Simulation summary

compound; space group; system; method; computed lowest direct band-gap energy E_dir [eV]; lab value
3R-MoS2; R3m, No. 160; -; LDA (VWN); 1.770; -
tetragonal SiS2; I-42d; (110) surface, 14.0 Å film; HSE06@PBE; 3.634; -
SrCdSnH2 (11-20); P3m1, No. 156; d_slab = 14.2 Å; DFT (LDA); 0.652; -
stishovite (SiO2); -; (110) surface, d_slab = 5.9 Å; GLLB-SC; 7.551; bulk SiO2 (P42/mnm): optical gap = 8.75 eV (single crystal, 290 K, optical absorption threshold)
SnGeSiN4; P21/m; -; HSE06+D3(BJ); 3.215; -
cassiterite (SnO2); -; (100) surface, d_slab = 11.9 Å; revPBE; 1.595; bulk SnO2 (P42/mnm): band gap = 3.5 eV (approximate)
zircon-type ZrSiO4 (110); -; d_slab = 9.4 Å; HSE06@PBE; 6.390; -
AgCuCl2 (11-20); P3m1, No. 156; d_slab = 5.9 Å; HSEsol; 3.103; -
CuPt-ordered GaAlAs2 (11-20); -; d_slab = 16.1 Å; HSE06@PBE; 1.832; -
CaHfO2F2 (11-20); R3m, No. 160; d_slab = 3.7 Å; HSE06@PBE; 6.250; -
GeSb2Te4; R3m, No. 160; -; HSE03; 0.367; -
MgCd2SeTe2 (010); Cm, No. 8; d_slab = 9.0 Å; HSE06@PBE; 2.517; -